compound, space group, case, theory, remark, volume [Å³ per atom], measured
GaInN2, P-3m1, -, MACE-MPA-0+D3(BJ) (machine-learned potential), -, 13.2, -
TaMoIrRh, Pmmm, -, OFR2, -, 15.0, -
Ni4YLaSi4, #65, -, PET-OMat-S (machine-learned potential), -, 15.6, -
RhPdO2, R-3m, -2.4% uniaxial strain along [0001], DFT (r2SCAN), -, 12.0, -
YbOCl, #166, -2% uniaxial strain along [11-20], HSE06+D3, -, 18.1, -
C2F3N, P21/c, at 1.5 GPa, rVV10, -, 12.7, -
ilmenite SnZnO3, -, -, DFT (r2SCAN), -, 11.5, -
lonsdaleite (C), #194, -, hybrid DFT (HSE06), -, 5.6, volume = 5.56 Å³/atom (diffraction)
Au2MnSc, #123, -, MACE-MPA-0 (machine-learned potential), not the ground state, 17.9, -
Ga3Ru4Mg, #166, -, DFT (r2SCAN), -, 13.8, -
InPd2Sr, #51, +2% biaxial strain in the (001) plane, DFT (r2SCAN), -, 23.4, -
CO2, #136, at 2 GPa, PBEsol+D3(BJ)-ATM, -, 12.4, "CO2 (Pa-3) at ambient pressure: volume = 14.82 Å³/atom (150 K, diffraction)"
RuZr6S, #2, -, MACE-MPA-0 (machine-learned potential), -, 21.0, -
Mg4CaSrO6, #12, +1.5% biaxial strain in the (001) plane, DFT (r2SCAN), -, 12.1, -
pre-perovskite TiPbO3, #87, at 5 GPa, DFT-PBEsol, -, 13.5, "TiPbO3 (I4/m) at ambient pressure: volume = 14.65 Å³/atom (293 K, diffraction)"
TaC, P63/mmc, -, PET-OMat-S (machine-learned potential), -, 13.2, TaC (Fm-3m): volume = 11.04 Å³/atom (diffraction)
InAl2As3, #36, +0.75% uniaxial strain along [001], MACE-MPA-0 (machine-learned potential), -, 25.4, -
AlIn3P4, #166, -, DFT (r2SCAN), -, 19.6, -
ZnUSr2O6, #225, -, DFT-PBEsol, -, 13.8, -
calcium ferrite-type CaAl2O4, Pnma, at 4 GPa, DFT (r2SCAN), -, 9.2, CaAl2O4 (P21/c) at ambient pressure: volume = 12.73 Å³/atom (diffraction)
Sn6GeSi5, #156, -, SOGGA, -, 26.7, -
C4H8N2O3, #4, at 3 GPa, rVV10, -, 7.2, "C4H8N2O3 (P21) at ambient pressure: volume = 8.03 Å³/atom (90 K, diffraction)"
Ti2Ta2Nb2C3, C2/m, -, SevenNet-0 (machine-learned potential), -, 13.9, -
Ga3Al5As6Sb2, #8, -, PET-OMAD-S (machine-learned potential), -, 24.3, -